DFT results

GGA-PBE predicts that AgCd (P$\bar{6}$m2, #187) has a DOS near E$_{F}$ (about ±0.2 eV) of 0.318 states/eV per atom, an average Fermi velocity of 12.53 10⁵ m/s, a Hill-averaged shear modulus G$_{H}$ of 21.47 GPa, a Hill Young's modulus E$_{H}$ of 58.51 GPa, an elastic stiffness c11 of 87.12 GPa and an elastic stiffness c12 of 58.71 GPa. rVV10 gives SiSI$_{2}$ (C2/m, #12) (uniaxial strain ∥ [010]: -1.5%) a maximum first-shell bond length around sulfur of 2.072 Å and an average transverse strain of 0.772 %. DFT-LDA predicts that Sc3Fe2Si3 (Cmcm) (+2.25% shear strain between [100] and [010]) has a mean nearest-neighbour distance of 2.422 Å, a shortest Si–neighbor distance in the first coordination shell of 2.214 Å and a maximum first-shell bond length around silicon of 3.020 Å. r²SCAN predicts that HgIn (R-3m) (+2.4% biaxial strain in the (0001) plane, other dimensions held) (remark: doubtful: the k-mesh, or the interpolation on it, may be too coarse) has a mean nearest-neighbour distance of 3.082 Å, a shortest Hg–neighbor distance in the first coordination shell of 3.082 Å and a maximum first-shell bond length around mercury of 3.082 Å. DFT-LDA gives B$_{3}$N$_{2}$Sb (C2/m, #12) a V/N of 11.1 Å^3/atom. rev-vdW-DF2 gives BAs (P6$_{3}$/mmc, #194) (remark: without LO-TO splitting) a highest phonon wavenumber at q = 0 (without LO–TO splitting) of 812 cm^-1. Experimentally, BAs (zinc blende, F-43m) has a highest zone-centre phonon of 698 cm⁻¹ (single crystal, 294 K, Raman spectroscopy). GGA-PBE predicts that paraelectric LiNbO$_{3}$ has a calculated direct gap E$_{g}$,dir of 2.691 eV. When LiNbO3 (R3c) is measured, the smallest direct gap is 3.8 eV (single crystal, optical absorption). DFT-LDA predicts that NiAl (R$\bar{3}$m, #166) ((0001) in-plane biaxial strain of +1.6%) has a DOS near E$_{F}$ (about ±0.2 eV) of 0.367 states/eV per atom, an average Fermi velocity of 6.855 10⁵ m/s, a ΔE vs. the undeformed cell of 5.535 meV per atom and a mean in-plane stress (negative in compression) of 4.634 GPa. GGA-PBE gives NaCl-type CdS (Pmmn before relaxation) (remark: doubtful: it includes the strain energy of another functional's geometry) an energy difference ΔE with respect to the zincblende phase of 137.7 meV per atom. GGA-PBEsol gives Hf$_{2}$NiCu (Amm2, #38) ((010) in-plane biaxial strain of +0.8%) a calculated VBM–CBM gap of 0.00 eV. HSE06@PBE gives SnGe2STe2 (Cm) (+2% uniaxial strain along [010], other dimensions held) a calculated direct gap E$_{g}$,dir of 0.963 eV. rigid-ion Morse (force field) predicts that Mg$_{2}$ZnO$_{3}$ (P$\bar{3}$m1, #164) ((0001) in-plane biaxial strain of +2%) (remark: without LO-TO splitting) has a highest phonon wavenumber at q = 0 (without LO–TO splitting) of 691 cm^-1. r²SCAN predicts that Ge$_{7}$C (Pmn2$_{1}$, #31) has a Hill-averaged shear modulus G$_{H}$ of 58.40 GPa, a Hill Young's modulus E$_{H}$ of 141.6 GPa, an isotropic Poisson ratio (VRH) of 0.212, a Vickers hardness (empirical model) of 8.818 GPa, an aggregate compressional wave velocity V$_{P}$ of 5.421 km s⁻¹ and a S-wave velocity of the polycrystalline material of 3.277 km s⁻¹. r²SCAN predicts that fcc Au has a V/N of 17.8 Å^3/atom. Measurements on it find a volume of 16.96 Å³/atom (diffraction). LDA (VWN) predicts that PdAg$_{3}$Au$_{2}$Sn$_{2}$ (Pm, #6) has a DOS near E$_{F}$ (about ±0.2 eV) of 0.302 states/eV per atom. PBE+D3 predicts that CsAgF$_{2}$ (P4/mmm, #123) has an electron effective mass m* of 0.46 m₀. DFT-LDA gives ordered Ga$_{0.6}$Al$_{0.4}$As$_{0.8}$Sb$_{0.2}$ (R3m, #160) an enthalpy of formation of -0.31 eV atom⁻¹. SevenNet-0+D3(BJ) (machine-learned potential) gives Ga3AlN4 (P-43m) (-0.5% uniaxial strain along [111]) a ΔE vs. the undeformed cell of 0.292 meV per atom and an axial stress under uniaxial loading (tensile positive) of -1.677 GPa. LDA (VWN) predicts that CdMnTe$_{2}$ (P$\bar{3}$m1, #164) (uniaxial strain ∥ [0001]: -3%) has a total magnetic moment per atom of 1.04 μB/atom. DFT-LDA predicts that Ti$_{2}$WPtSi$_{4}$ (Pm, #6) has a DOS near E$_{F}$ (about ±0.2 eV) of 0.442 states/eV per atom. GGA-PBE predicts that Y$_{2}$Ni$_{3}$PCl (R3m, #160) (uniaxial strain ∥ [0001]: -1%) has a V/N of 17.6 Å^3/atom. GW (G₀W₀@PBE) gives ordered Ge$_{0.75}$Si$_{0.25}$O$_{2}$ (P2/m, #10) (+2.4% biaxial strain in (010), no Poisson relaxation) a calculated direct gap E$_{g}$,dir of 3.678 eV. GGA-PBEsol predicts that CoSi$_{2}$ (Cmce, #64) has a V/N of 12.3 Å^3/atom. When CoSi2 (Fm-3m) is measured, the volume is 12.87 Å³/atom (diffraction). rigid-ion Morse (force field) gives ZrGe$_{2}$SiO$_{8}$ (Pmmm, #47) a V/N of 10.0 Å^3/atom.